We ran GW (G0W0 from LDA) on cubic TiSrO₃ (uniaxial strain ∥ [111]: +1.2%) and found that its calculated lowest direct band-gap energy E_dir is 3.768 eV. Experiment gives unstrained TiSrO3 (perovskite, Pm-3m) a smallest direct gap of 3.75 eV (ellipsometry).
When ScBN₂ (space group No. 39) is calculated with r2SCAN+rVV10, the volume is 9.7 Å^3/atom.
We ran optB88-vdW on a two-dimensional structure of SnSe₂ (isotropic in-plane strain of +6%) and found that its valence band maximum below the vacuum level is 6.64 eV.
We ran GW (G0W0 from PBEsol) on cubic TiBaO₃ and found that its calculated lowest direct band-gap energy E_dir is 3.286 eV. As measured, TiBaO3 (Pm-3m) has a band gap of 3.41 eV (thermal gap from high-temperature equilibrium conductivity (above 600 C), conductivity minimum vs PO2).
When SnGaYMgN₄ (space group No. 6) (at the lattice parameters of MgInGaSnN₄) is calculated with PBE, the calculated lowest direct band-gap energy E_dir is 1.128 eV.
We ran HSE06@PBE on ordered CdSe₀.₅Te₀.₅ (space group No. 160) (biaxially strained by -1% in the (0001) plane) and found that its calculated lowest direct band-gap energy E_dir is 0.781 eV.
We ran PET-OMat-S (machine-learned potential) on Sn₂Pd₂Eu (space group No. 129) (ε_biax = +1.5% in the (100) plane, all other strains zero) and found that its strain energy is 5.339 meV/atom and its average of the two in-plane principal stresses (tension taken as positive) is 2.341 GPa.
We ran r2SCAN on Al₂CoRh (space group No. 123) and found that its magnetic moment is 0.09 μ_B/atom.